Computed values

We ran r²SCAN+D3(BJ) on orthorhombic Au₂HgSiS₂Se₂ (Fmm2, orthorhombic) (cell parameters taken from Ag₂HgSiS₂Se₂) and found that its computed E_g is 0.00 eV.
When tetragonal Gd₄BiSbC₄ (P4/mmm, tetragonal) is calculated with HISS, the computed E_g is 0.00 eV.
We ran HSEsol on CaPtAl2 (Cmcm) (on the lattice of BaPtAl2) and found that its computed E_g is 0.00 eV.
When r-BN (R3m, rhombohedral) (shear strain of +3% between the [11̄00] and [112̄0] directions) is calculated with HSE06, the computed E_g is 5.25 eV. Measurements on unstrained BN (3-layer polytype, R3m) find an optical gap of 5.95 eV (8 K, micro-photoluminescence).
We ran GW (G0W0 from r²SCAN) on palmierite-type Ba₃V₂O₈ (biaxially strained by +1% in the (0001) plane) and found that its computed E_g is 6.25 eV. Experimentally, unstrained Ba3V2O8 (R-3m) has a band gap of 3.8 eV (powder, diffuse reflectance).
We ran optPBE-vdW on monoclinic C₁₃H₉BrN₂O₂Se (P2₁/c, monoclinic) and found that its computed E_g is 1.54 eV.
We ran M11 on monoclinic CaMg₅Se₆ (C2/m, monoclinic) and found that its computed E_g is 7.97 eV.
We ran DD-PBE0 on trigonal Ba₃ZnTaNbO₉ (P3m1, trigonal) (cell parameters taken from Sr₃ZnTaNbO₉) and found that its computed E_g is 4.99 eV.
We ran DD-r²SCANH on monoclinic C₂₂F₁₄ (C2/m, monoclinic) (external pressure of 4 GPa) and found that its computed E_g is 3.86 eV. Experiment gives C22F14 (P21/c) a band gap of 2.5 eV (film, 10 nm).
When tetragonal Cd₂ZnS₂Se (I4mm, tetragonal) is calculated with HSE06, the computed E_g is 0.61 eV.
We ran PBEsol on tetragonal ordered Hf₀.₅Zr₀.₅O₂ (P4̄m2, tetragonal) and found that its computed E_g is 4.22 eV.
When orthorhombic CsScTe₂ (Ama2, orthorhombic) (cell parameters taken from CsAlTe₂) is calculated with HSE06, the computed E_g is 2.11 eV.